Simulation summary

Experiment gives TbVO4 (I41/amd) a C66 of 13.1 GPa. We ran r2SCANh on zircon-type TbVO₄ and found that its single-crystal elastic constant C33 is 338 GPa, its single-crystal elastic constant C44 is 50.4 GPa and its single-crystal elastic constant C66 is 16.9 GPa. In experiments on Li2In2SiSe6 (Cc), the band gap is 2.54 eV (powder). When Li₂In₂SiSe₆ in Cc (cell and ions relaxed in r2SCAN+rVV10) is calculated with mBJ, the calculated smallest direct band-gap energy Eg,dir is 2.40 eV. As measured, CoSi (P213) has a = 4.433 Å (single crystal, X-ray diffraction). We ran LAK on B20 CoSi in P2₁3 and found that its length of lattice vector a is 4.431 Å. Experimentally, SrF2 (Fm-3m) has a = 5.8 Å. When cubic SrF₂ in Fm3̄m is calculated with r2SCANh, the length of lattice vector a is 5.781 Å. We ran revPBE+D3 on L12 Mn₃Ir in Pm3̄m and found that its formation energy per atom is -0.20 eV/atom. When ZrSiO4 (I41/amd) is measured, the bulk modulus is 224.5 GPa (single crystal, isothermal). When zircon (ZrSiO₄) is calculated with r2SCAN+rVV10, the incompressibility is 232 GPa. As measured, CaO (Fm-3m) has a bulk modulus of 114.7 GPa (lime, 298 K, adiabatic, from single-crystal constants). We ran BLYP on rock-salt CaO in Fm-3m and found that its incompressibility is 102 GPa. When Eu2W3O12 in C2/c is calculated with RPBE, the length of lattice vector a is 7.949 Å, the b-axis lattice constant is 11.961 Å, the unit cell dimension c is 11.811 Å and the β is 110.25 deg.